1. Sc2AlGaN4 [Pm], 2 + 2 superlattice: PBEsol electron effective mass 0.33 m_e
2. Zr2Ti2Ag [Cmmm], 1 + 1 superlattice: HSEsol computed band gap 0.00 eV
3. Mg3ZnSe4 [P-43m]: PBEsol highest zone-centre vibration of the computed cell 305.0 cm⁻¹, median energy of the optical transitions 5.660 eV, Poisson's ratio (Hill average) 0.351, longitudinal speed of sound in a polycrystal 4.457 km/s, transverse speed of sound in a polycrystal 2.136 km/s, elastic Debye temperature 244.0 K
4. Y3ZrIr2Rh2 [P4mm], 2 + 2 superlattice: PET-OMAD-S (machine-learned potential) volume 18.9 Å³/atom
5. InAu2Sb [Amm2]: r²SCAN+D4 density of states within about 0.4 eV of the Fermi level 0.367 states/eV per atom
6. SiGeS4 [P21]: HSE06+D3 volume 24.8 Å³/atom
7. LiLuPdGe [F-43m]: SevenNet-0 (machine-learned potential) bulk modulus 88 GPa
8. Ag2ScInS4 [I-4], 1 + 1 superlattice: PBEsol hole mass (harmonic mean over directions) 1.997 m_e
9. tetragonal scheelite BVO [I41/a]: HSE06 onset of strong absorption (10 per μm) 3.365 eV, reflectance at 589 nm 19.73 %, refractive index at 589 nm 2.599, extinction coefficient at 589 nm 0.000, refractive index at 193 nm 2.628, extinction coefficient at 193 nm 1.321 [experiment: BiVO4 (phase not stated): refractive index 2.45 (at 670 nm, mean index)]
10. lautite (CuAsS): PET-OMAD-S (machine-learned potential) formation energy -0.19 eV/atom [experiment: formation enthalpy -64.11 kJ/mol (298 K, EMF with Cu+ solid electrolyte)]
11. TiNi5 [Cmmm]: r²SCAN+rVV10 computed band gap 0.00 eV
12. TiAu2 [P6/mmm]: LDA density of states within about 0.4 eV of the Fermi level 0.724 states/eV per atom